First-principles data

We ran DFT (PBEsol) on monoclinic InAl2P2Sb in Cm and found that its calculated Eg is 0.22 eV.
We ran r2SCAN meta-GGA on TlGeP in P3m1 (on the lattice of AlGeP) and found that its mean NN distance is 2.345 Å and its mean bond length between the Tl site and its 4 nearest neighbours is 2.446 Å.
We ran r2SCAN meta-GGA on orthorhombic TaRuIrRh in Pmmm and found that its DOS within ~0.2 eV of EF is 0.682 states/eV per atom, its average vF is 5.042 10⁵ m/s, its Drude plasma energy ħω_p averaged over directions is 6.040 eV and its bulk resistivity × MFP, directional mean is 7.923 10⁻¹⁶ Ω m².
When InGa2N2As in P3m1 (+3.6% biaxial strain in the (10-10) plane, other dimensions held) is calculated with HSE06 hybrid DFT, the calculated Eg is 0.00 eV.
When cubic Sr2AgAs in Fm-3m is calculated with DFT (PBEsol), the vL (polycrystal) is 3.795 km s⁻¹, the transverse elastic wave velocity in the polycrystal is 2.242 km s⁻¹ and the Debye temperature from elastic wave velocities is 246.7 K.
When cubic Nb6InBi in Pm-3 is calculated with PET-OMAD-S (machine-learned potential), the E_form is -0.03 eV per atom.
When tetragonal VCo3Al2 in P4/mmm is calculated with mBEEF, the DOS within ~0.2 eV of EF is 0.568 states/eV per atom, the spin polarisation near the Fermi level is 69.24 % and the largest local magnetic moment (spin contribution) is 1.056 μB.
We ran HSE06 hybrid DFT on tetragonal SrPtGe3 in I4mm (using the SrNiGe3 cell parameters) and found that its calculated Eg is 0.00 eV. Experimentally, unstrained SrPtGe3 (BaNiSn3 type, I4mm) has a band gap of 0 eV (a metal, no gap).
We ran MACE-MPA-0 (machine-learned potential) on rhombohedral Mg2Pb3S3Se2 in R-3m (remark: without LO-TO splitting) and found that its maximum zone-center phonon frequency (no LO-TO splitting) is 286 cm^-1.
When hexagonal Fe3Pb in P63/mmc is calculated with DFT (PBEsol), the atomic volume is 14.3 Å³/atom.
We ran DFT (PBEsol) on hexagonal HfMgB4 in P6/mmm (periodic 1/1 multilayer) (remark: doubtful) and found that its electrical resistivity at 300 K is 7.1 μΩ·cm.
We ran HSE06 hybrid DFT on trigonal Al4As3Sb in P3m1 (using the Ga4As3Sb cell parameters) and found that its calculated Eg is 1.34 eV.
When CsNaMoCl6 in P312 (+2.4% biaxial strain in the (0001) plane, other dimensions held) is calculated with DFT (PBEsol), the DOS within ~0.2 eV of EF is 0.834 states/eV per atom, the spin polarisation near the Fermi level is 100 %, the largest local magnetic moment (spin contribution) is 1.432 μB, the energy relative to the unstrained structure is 3.282 meV atom⁻¹ and the average of the two in-plane principal stresses (tension taken as positive) is 0.601 GPa.
When trigonal SnSi5C6 in P31m is calculated with HSE06 hybrid DFT, the calculated Eg^dir is 3.321 eV and the hole effective mass (harmonic mean over directions) is 0.621 m0.
We ran r2SCAN meta-GGA on monoclinic Ga2Al2N3As in Cm and found that its crystal density is 4.769 g cm⁻³, its mean NN distance is 1.983 Å, its lattice constant a is 12.36 Å, its lattice constant b is 3.350 Å, its unit-cell edge length c is 5.819 Å and its conventional unit-cell parameter β is 116.2 °.
When cubic Ti2PdAg in Fm-3m is calculated with HSE06 hybrid DFT, the net magnetization is 0.77 μB/atom.
When Rb4ClBr3 in Pm-3m (-2.4% uniaxial strain along [110]) is calculated with PET-MAD-S 1.6+D3(BJ) (machine-learned potential), the energy relative to the unstrained structure is 1.034 meV atom⁻¹ and the stress along the uniaxial loading direction (positive for tension) is -0.345 GPa.
When cubic MgS2 in Pa-3 (+2% isotropic strain within the (001) plane) is calculated with DFT (PBEsol) (remark: without LO-TO splitting), the maximum zone-center phonon frequency (no LO-TO splitting) is 483 cm^-1.
We ran HSE06 hybrid DFT on tetragonal Cs2CaCl4 in I4/mmm and found that its calculated Eg is 6.35 eV.
We ran MS-PBEl on rhombohedral Mg2Ni3As in R-3m and found that its E_form is -0.40 eV per atom.
When SrMg2Ti2O7 in Imm2 (at 4 GPa) is calculated with DFT (PBEsol), the calculated Eg is 2.15 eV.
We ran HSE06 hybrid DFT on monoclinic Al2BiSbTe4 in P2/m (under 2 GPa pressure) and found that its atomic volume is 26.6 Å³/atom.
When CsLiS in P-6m2 is calculated with HSE06 hybrid DFT, the calculated Eg^dir is 3.495 eV.
We ran HSE06 hybrid DFT on Ba3CaSe4 in Pm-3m (remark: doubtful: it includes the strain energy of another functional's geometry) and found that its mixing energy relative to BaSe and CaSe in the Fm-3m structure is 72.65 meV atom⁻¹.
We ran SevenNet-l3i5 (machine-learned potential) on rhombohedral Sc2Ru3Pt in R-3m and found that its elastic stiffness coefficient c44 is 37.98 GPa, its νH is 0.384, its vL (polycrystal) is 5.055 km s⁻¹, its transverse elastic wave velocity in the polycrystal is 2.192 km s⁻¹ and its Debye temperature from elastic wave velocities is 288.1 K.
We ran PET-OMat-S (machine-learned potential) on monoclinic Y4Hf3ZrP4 in C2/m and found that its E_form is -1.03 eV per atom.
We ran DFT (PBEsol) on monoclinic CaTl2I4 in C2/m (remark: doubtful: the cell's symmetry or starting geometry may have kept it from a lower structure) and found that its ⟨ε∞⟩ is 4.971.
We ran r2SCAN meta-GGA on hexagonal CuAlS2 in P63/mmc (uniaxially strained by +2.4% along [11-20], zero transverse strain) (remark: without LO-TO splitting) and found that its maximum zone-center phonon frequency (no LO-TO splitting) is 491 cm^-1. Experimentally, unstrained CuAlS2 (I-42d) has a highest zone-centre phonon of 446 cm⁻¹ (single crystal, 300 K, Raman scattering).
When cubic TiRuRhGe in F-43m (using the MnRuRhGe cell parameters) is calculated with HSE06 hybrid DFT (remark: without LO-TO splitting), the maximum zone-center phonon frequency (no LO-TO splitting) is 255 cm^-1.
We ran HSE06 hybrid DFT on MnWB4 in Immm (remark: doubtful) and found that its frequency of the lowest Γ-point optical mode (negative values denote imaginary frequencies) is 156.4 cm^-1.
We ran r2SCAN meta-GGA on K3BO3 in P63/m (on the lattice of Tl3BO3) and found that its static dielectric constant ε0 is 3.7.
When Sc4AsP2Te in Cmmm is calculated with r2SCAN meta-GGA, the atomic volume is 20.8 Å³/atom.